Calculated properties

wolframite-type GaNbO4(001), t_film = 9.9 Å; MACE-MPA-0 (machine-learned potential); surface energy 0.95 J/m2
ZrIn3 (I4/mmm), neutral H interstitial, 36-atom cell, In-rich; SevenNet-l3i5 (machine-learned potential); formation energy 0.59 eV
Hf3Ge2 (#127), Na at the Hf position (Na_Hf) (4-fold site), sublattice concentration 1/18; BLYP; density of states within about 0.4 eV of the Fermi level 0.606 states/eV per atom
VMoSi4 (#67); AM05 (remark: doubtful: it includes the strain energy of another functional's geometry); formation energy -0.62 eV/atom
Zr3Se2 (#139); DFT-PBEsol; volume 20.8 Å³/atom
Cd4HgS3Se2 (Imm2); PET-MAD-S 1.6 (machine-learned potential); lowest optical phonon at the zone centre (negative if imaginary) 23.37 cm⁻¹
Nb2Mn3Ge (#166); PET-OMat-S (machine-learned potential); bulk modulus 154 GPa
K2Pd2CoS4(110) (#69), t_film = 5.3 Å; DFT-PBEsol; computed band gap 0.00 eV
AgCuGa4(101) (#123), t_film = 10.2 Å; r2SCAN+rVV10 (remark: doubtful: it includes the strain energy of another functional's geometry); surface energy 1.03 J/m2
ordered Sn0.5Ge0.5SSe (#11), Ga at the Sn position (Ga_Sn), sublattice concentration 1/4; optB86b-vdW (remark: doubtful: the moment doesn't fit the electron count, so bands are partly filled on this k-mesh); net spin moment of the cell 0.778 μB; largest spin moment on one atom 0.135 μB
MgV2O6 (#15); DFT-r2SCAN; volume 13.5 Å³/atom [expt.: MgV2O6 (C2/m): volume = 11.28 Å³/atom (diffraction)]
K3NbSe2Te2 (#42), neutral K-site vacancy (V_K) (next to 4 Se and 2 Te), cell size N_atoms = 32; AM05; computed widest gap near the Fermi level 1.365 eV; computed gap between filled and empty levels 0.000 eV
Hf2PdAu3 (P4mm), Zr substituting for Hf (next to 9 Au and 1 Pd), 1 in 8; r2SCAN+SOC (remark: doubtful: it includes the strain energy of another functional's geometry); substitution energy -0.03 eV
Sc2HfPd3Ge3(110) (#38), t_film = 7.3 Å; DFT-PBEsol; density of states within about 0.2 eV of the Fermi level 0.588 states/eV per atom
KTe3O6F (R-3, #148), substitutional Rb impurity at the K site, 1 of 4 replaced; SOGGA; substitution energy 0.04 eV
YZr3N4 (#221), neutral N-site vacancy (V_N) (next to 6 Zr), cell size N_atoms = 32; DFT-PBEsol; density of states within about 0.4 eV of the Fermi level 0.304 states/eV per atom
Mg2Sc3Ag3 (#2), neutral Mg-on-Ag antisite defect (Mg_Ag) (8-fold site), relative to the pure elements, supercell of 32 atoms; PET-OMat-S (machine-learned potential); formation energy 0.54 eV
Sc4CoPd2Zn (#166), neutral Sc-site vacancy (V_Sc) (next to 3 Co, 4 Pd, 6 Sc and 1 Zn), cell size N_atoms = 32; HSEsol; density of states within about 0.4 eV of the Fermi level 0.444 states/eV per atom
MnCo5Ga2 (#139); GAM; magnetic moment 1.25 μB/atom
Sr4TiCoO8 (#65), neutral O-site vacancy (V_O) (next to 1 Co), cell size N_atoms = 28; SOGGA; net spin moment of the cell 1.998 μB; largest spin moment on one atom 1.433 μB
Cs2PdSe2 (#71); DFT-r2SCAN; shear modulus (Hill average) 10.61 GPa; Young's modulus (Hill average) 28.30 GPa; Poisson's ratio (Hill average) 0.334; longitudinal speed of sound in a polycrystal 2.811 km/s; transverse speed of sound in a polycrystal 1.403 km/s; elastic Debye temperature 146.6 K
CsGaBiH (P3m1), (11-20) surface, 6.8 Å film; AM05; electron affinity 2.11 eV
YGaGe(11-20) (#156), t_film = 10.3 Å; WC (remark: doubtful: the cell's symmetry or starting geometry may have kept it from a lower structure); work function 4.08 eV
orthorhombic CaTiO3 (Pnma), Mo substituting for Ti, 12.5% Mo; DSH; computed widest gap near the Fermi level 2.334 eV; computed gap between filled and empty levels 1.904 eV; net spin moment of the cell 2 μB [expt.: undoped CaTiO3 (orthorhombic perovskite, Pnma): band gap = 3.5 eV]